Computed values

formula & symmetry & system & method & remark & result & expt. \\
\hline
TaRh4Al5 & P4/mmm & - & GGA-PBEsol & - & average volume per atom 13.8 Å3/atom & - \\
orthorhombic Ag1 C1 N1 O1 & Cmcm & (010) plane strained biaxially by +0.8% & HSE06+D3 & doubtful: it relaxed to a cell whose proportions differ from the given one's by over 8% & theoretical smallest direct gap 3.756 eV; strain energy -0.016 meV atom⁻¹; mean in-plane stress (negative in compression) 0.231 GPa & - \\
tetragonal B1 Ca1 Pt3 & P4mm & - & BEEF-vdW & - & average volume per atom 16.3 Å3/atom & - \\
trigonal Hf1 N3 Nb1 Zr1 & P3m1 & - & HSE & without LO-TO splitting & top zone-centre optical mode 555 1/cm & - \\
delafossite CuAlO2 & R-3m & +2% [0001] uniaxial strain, lateral dimensions fixed & r²SCAN & - & strain energy 6.871 meV atom⁻¹; applied uniaxial stress (σ > 0 for tension) 11.27 GPa & - \\
tetragonal Al1 O4 Ta1 & I4_1/a & - & G0W0+BSE & - & binding energy Eb of the lowest-energy direct exciton 0.593 eV; spectral position of the lowest-energy bright exciton 4.864 eV; n(589 nm) with excitonic effects 2.251 & - \\
orthorhombic Nb1 Si2 & Cmcm & (001) plane strained biaxially by +2.4% & r²SCAN & without LO-TO splitting & top zone-centre optical mode 427 1/cm & - \\
tetragonal Ge2 W1 & I4/mmm & - & PET-OMat-S (machine-learned potential) & without LO-TO splitting & top zone-centre optical mode 256 1/cm & - \\
hcp Rh & P63/mmc & at 8 GPa & DFT-LDA & doubtful & Fermi velocity averaged over the Fermi surface 4.181 10⁵ m/s & - \\
tetragonal I4 In2 Se1 & I4/mmm & - & HSE & - & ΔEf -0.33 eV per atom & - \\
tetragonal Al2 Ru3 Ta1 & P4/mmm & using the TaRu3In2 cell parameters & DFT-LDA & - & theoretical band gap 0.00 eV & - \\
rhombohedral F6 Fe1 Sn1 & R-3 & - & r²SCAN & doubtful: the run may have ended in a false, metastable or unconverged electronic or spin state & softest optical mode frequency at q = 0 (negative if unstable) -609.2 1/cm & - \\
Pt3Au & P4/mmm & - & HSE & - & electronic DOS in a window of about ±0.2 eV centered on the Fermi energy 0.960 states/eV per atom; Fermi velocity averaged over the Fermi surface 4.558 10⁵ m/s & - \\
orthorhombic Cd1 O3 Ti1 & Cmc2_1 & using the ZnTiO3 cell parameters & HSE12 & - & theoretical band gap 4.40 eV & unstrained Cd1 O3 Ti1 (Pnma): band gap 2.8 eV (powder, diffuse reflectance) \\
hexagonal Cu1 Pt1 & P6_3/mmc & - & HSE & - & electronic DOS in a window of about ±0.4 eV centered on the Fermi energy 0.297 states/eV per atom & - \\
tetragonal Al1 Ga1 Ru3 W1 & I4/mmm & - & GGA-PBEsol & - & average volume per atom 13.7 Å3/atom & - \\